WC gives cubic perovskite O$_{3}$SrTi (-1.5% equibiaxial strain in (001)) a theoretical bandgap of 1.84 eV. When unstrained O3SrTi (Pm-3m) is measured, the band gap is 3.2 eV (powder, photoelectrochemical photocurrent spectrum).
HSEsol predicts that a two-dimensional crystal of HfIN has a theoretical bandgap of 1.77 eV.
PBE+D3 predicts that InB7N8 (Cm) has a theoretical bandgap of 0.00 eV.
rSCAN gives α-GeTe (R3m) a theoretical bandgap of 0.60 eV. Experiment gives it an optical gap of 0.5 eV.
PBE predicts that Ge$_{2}$N$_{4}$Si (No. 11) (+3% equibiaxial strain in (001)) has a theoretical bandgap of 2.66 eV.
PBEsol gives InAlP2 (P3m1) (+2% uniaxial strain along [1-100]) a theoretical bandgap of 0.89 eV. Measurements on In0.5Al0.5P (zincblende random alloy, F-43m) find a smallest direct gap of 2.6 eV (film, low-temperature optical absorption).
HSE06@PBE predicts that ordered W$_{0.5}$Mo$_{0.5}$S$_{0.75}$Se$_{1.25}$ (No. 156) (at a pressure of 2 GPa) has a theoretical bandgap of 0.94 eV.
LDA predicts that ordered Ga$_{0.5}$Al$_{0.5}$BP$_{2}$ (No. 25) has a theoretical bandgap of 0.84 eV.
PBE predicts that Co2PdNi2 (R-3m) (at 10 GPa) has a theoretical bandgap of 0.00 eV.
PBEsol predicts that MnFe2Co4Ni5 (Pmmm) (at 8 GPa) has a theoretical bandgap of 0.00 eV.
vdW-DF-C09 predicts that AgLa (No. 221) has a theoretical bandgap of 0.00 eV. Measurements on AgLa (Pm-3m) find a band gap of 0 eV (a metal, no gap).
HSE06 predicts that wurtzite AlN (P63mc) (+2% biaxial strain in the (0001) plane) has a theoretical bandgap of 4.95 eV. As measured, unstrained AlN (adamantine, P63mc) has a band gap of 6.2 eV (300 K).